Simulation summary

RbHS (Pnma) by hybrid DFT (HSE06) => theoretical minimum direct energy gap 4.25 eV
LiMg2AlO4 (Cmmm, no. 65) by DFT (r2SCAN) => theoretical minimum direct energy gap 6.42 eV
HgIn2S4 (Fd-3m, no. 227) by hybrid DFT (HSE06) => theoretical minimum direct energy gap 1.78 eV; vs measured: smallest direct gap 1.75 eV (optical reflection)
Cs3YF6 (Fm-3m, no. 225) by hybrid DFT (HSE06) => theoretical minimum direct energy gap 7.88 eV
NaLuO2 (C2/c, no. 15) by hybrid DFT (HSE06) => theoretical minimum direct energy gap 5.63 eV
Rb6Na2Nb2O9 (P-1, no. 2) by DFT (r2SCAN) => theoretical minimum direct energy gap 2.36 eV
Li3InO3 (P-31m, no. 162) by DFT (r2SCAN) => theoretical minimum direct energy gap 3.73 eV
Au3TaTe4 (P-43m, no. 215) by hybrid DFT (HSE06) => theoretical minimum direct energy gap 1.95 eV